Calculated properties

We ran DFT (r2SCAN) on KAuC2 (P42/mmc, #131) (-1.2% biaxial strain in the (001) plane) and found that its computed minimum direct energy gap is 2.130 eV. We ran optB88-vdW on Mg4SnS5 (Immm, #71) and found that its computed minimum direct energy gap is 1.561 eV. We ran PET-OMAD-S (machine-learned potential) on VWGe4 (C2/m, #12) (remark: without LO-TO splitting) and found that its highest Γ-point phonon frequency is 266 cm^-1. Experimentally, Li3Sb (P63/mmc) has a volume of 19.88 Å³/atom (diffraction). When hexagonal Li3Sb (P63/mmc) is calculated with DFT (PBEsol), the volume is 19.3 Å³ per atom. We ran PET-OMAD-S (machine-learned potential) on Ti6O (P-31m) (remark: without LO-TO splitting) and found that its highest Γ-point phonon frequency is 492 cm^-1. We ran hybrid DFT (HSE06) on ZrAl2 (P6/mmm) and found that its lowest zone-centre optic mode frequency (negative when imaginary) is 151.0 cm^-1. When InGa3P2Sb2 (Pm, #6) (-1.5% uniaxial strain along [100]) is calculated with DFT (PBEsol) (remark: without LO-TO splitting), the highest Γ-point phonon frequency is 336 cm^-1. When CoPt3 (R-3m) is calculated with PBEsol+DMFT, the largest lasting magnetic moment of any d shell in the paramagnetic regime is 1.477 Bohr magnetons, the max. instantaneous d moment is 1.868 Bohr magnetons and the mass enhancement m*/m is 2.493. We ran DFT (r2SCAN) on Cd2STe (Cm, #8) and found that its density of electronic states g(E) within roughly 0.2 eV on either side of the Fermi level is 0.128 states/eV per atom. When Ta2RuAlN2 (P4/nmm, #129) is calculated with hybrid DFT (HSE06), the volume is 12.5 Å³ per atom. When HfSiGe2O8 (C2/m, #12) is calculated with DFT (r2SCAN) (remark: doubtful), the average κ_L at 300 K is 6.098 W/m·K and the average κ_L at 300 K (isotopically pure) is 6.136 W/m·K. We ran PET-OMat-S+D3(BJ) (machine-learned potential) on Sc3GaInN5 (Imm2, #44) and found that its volume is 11.2 Å³ per atom. We ran vdW-DF-C09 on Ba2SrSi6 (R-3) and found that its volume is 24.5 Å³ per atom. When GaAlAs2 (Pmn21, #31) is calculated with r²SCAN+D4+SOC (remark: doubtful: it includes the strain energy of another functional's geometry), the ΔE_f is -0.52 eV per atom. When ScZrNi4Al2 (P-6m2) is calculated with DFT (r2SCAN), the density of electronic states g(E) within roughly 0.2 eV on either side of the Fermi level is 0.718 states/eV per atom. We ran DFT (PBEsol) on BaSr2Ca3 (P4/mmm, #123) and found that its a is 4.592 Å, its c lattice constant is 13.35 Å, its density ρ is 2.553 g/cm³ and its average distance from each atom to its closest neighbor is 3.918 Å.